HSEsol predicts that Mo₄IrRhCu₂ (P4/mmm) has a mean atomic volume of 13.7 Å³/atom.

DFT (r2SCAN) predicts that Cu₆BiSbSe₈ (Amm2) (+3.6% biaxial strain parallel to (001)) has a mean atomic volume of 23.5 Å³/atom.

PET-OMat-S (machine-learned potential) gives Zr₄Ti₄CuAg₃ (Cm) (-1.5% biaxial strain parallel to (010)) a mean atomic volume of 18.7 Å³/atom.

r²SCAN+D3(BJ)-ATM predicts that Zr₅Al₂B₃ (R-3m) has a mean atomic volume of 17.8 Å³/atom.

r²SCAN+D3(BJ) gives C₄H₁₂F₄O₂Se₂Sn₂ (P-1) a mean atomic volume of 11.8 Å³/atom.

DFT (PBEsol) gives Sc₂SbS (Pmmn) a mean atomic volume of 21.0 Å³/atom.

DFT (PBEsol) predicts that B2 TiAl (Pm-3m) has a mean atomic volume of 15.7 Å³/atom.

AM05 predicts that CdSe (cadmium(II) selenide) (Fm-3m) (uniaxial [001] strain of -1.5%) has a mean atomic volume of 22.4 Å³/atom. Measurements on unstrained CdSe (P63mc) find a volume of 28.05 Å³/atom (diffraction).

DFT (PBEsol) predicts that Ca₄HgSn₂ (R-3m) has a mean atomic volume of 30.4 Å³/atom.

DFT (PBEsol) gives PbGe₂SSe₂ (Imm2) (at 2 GPa) a mean atomic volume of 22.5 Å³/atom.

vdW-DF2 gives LaFAt₂ (R3m) a mean atomic volume of 36.4 Å³/atom.

r²SCAN+D3(BJ) predicts that Zn₂In₂S₅ (R3m) (-0.75% biaxial strain parallel to (11-20)) has a mean atomic volume of 21.5 Å³/atom. Measurements on unstrained Zn2In2S5 (R3m) find a volume of 22.00 Å³/atom (diffraction).

MACE-MPA-0 (machine-learned potential) predicts that AlHfTaO6 (P42nm) has a mean atomic volume of 11.3 Å³/atom.

MACE-MPA-0 (machine-learned potential) gives rhombohedral lithium nickel dioxide a mean atomic volume of 8.7 Å³/atom.

DFT (r2SCAN) predicts that ZrTiZnGa (I-4m2) (-3.6% biaxial strain parallel to (001)) has a mean atomic volume of 16.4 Å³/atom.

DFT (r2SCAN) gives NiAgCu2Al6 (P3m1) a mean atomic volume of 15.0 Å³/atom.